Computed values

With OFR2, we obtain for WSi [P4/nmm] an electronic DOS in a window of about ±0.2 eV centered on the Fermi energy of 0.246 states/eV per atom and an average electron speed at the Fermi level of 4.713 10⁵ m/s.

Calculations on In2GaP3 [P3m1] (-0.75% biaxial strain in the (0001) plane) with LDA yield a theoretical bandgap energy of 0.52 eV.

Experiment gives Al2Te3 (hexagonal, P63mc) a band gap of 2.2 eV. With LDA, we obtain for Al₂Te₃ [Imm2] a theoretical Eg^dir of 0.700 eV.

Calculations on RbMgAgTe₂ [I-4m2] with HSE06 yield a lattice parameter along the a axis of 4.565 angstrom, a c of 15.63 angstrom, a density of 4.820 g/cm^3, a mean nearest-neighbor separation of 3.068 angstrom and a Rb–neighbour distance averaged over the 8 closest atoms of 3.898 angstrom.

Measurements on LiZnP (F-43m) find a volume of 16.08 Å³/atom (diffraction). Calculations on LiZnP [F-43m] with PET-MAD-S 1.6 (machine-learned potential) yield an atomic volume of 15.5 Å³ per atom.

In the lab, Si2Te3 (P-31c) shows a formation enthalpy of -0.161 eV/atom (298 K). With r2SCAN, we obtain for Si₂Te₃ [P-31m] (remark: doubtful: it includes the strain energy of another functional's geometry) a formation enthalpy of 0.00 eV/atom.

With LDA, we obtain for CaZnAsF [P4/nmm] a theoretical Eg^dir of 1.014 eV.

With LDA, we obtain for MgTl₂O₂ [R-3m] an electron band mass of 0.35 m_0.

Calculations on AgHg₂I₅ [P1] with r2SCAN yield a lattice parameter along the a axis of 7.199 angstrom, a lattice parameter b of 7.240 angstrom, a c of 8.001 angstrom, a density of 5.585 g/cm^3, a mean nearest-neighbor separation of 2.743 angstrom and a Hg–neighbour distance averaged over the 4 closest atoms of 2.878 angstrom.

Calculations on CaO₄Br₂ [Ccce] with MACE-MPA-0+D3(BJ) (machine-learned potential) yield an atomic volume of 17.1 Å³ per atom.

With PBEsol, we obtain for HfSiC₂ [R3m] a min. optical phonon freq. at Γ (imag. as negative) of 124.8 1/cm.

With HSE06, we obtain for CsBrF₂ [R-3m] (+1.5% biaxial strain in the (0001) plane) a theoretical bandgap energy of 4.77 eV.

With PBEsol, we obtain for double perovskite Ba₂LuSbO₆ (remark: without LO-TO splitting) a highest Γ-point phonon frequency of 746 1/cm.

Experimentally, In2O3 (cubic bixbyite, Ia-3) has a band gap of 2.9 eV. With HSE06, we obtain for In₂O₃ [C2/m] a theoretical bandgap energy of 2.52 eV.

Calculations on AgBO₂ [C2/c] with HSE06+D3 yield an Ag–neighbour distance averaged over the 2 closest atoms of 2.179 angstrom.

With PBEsol, we obtain for PbZn₃Se₄ [R3m] a formation enthalpy of -0.53 eV/atom.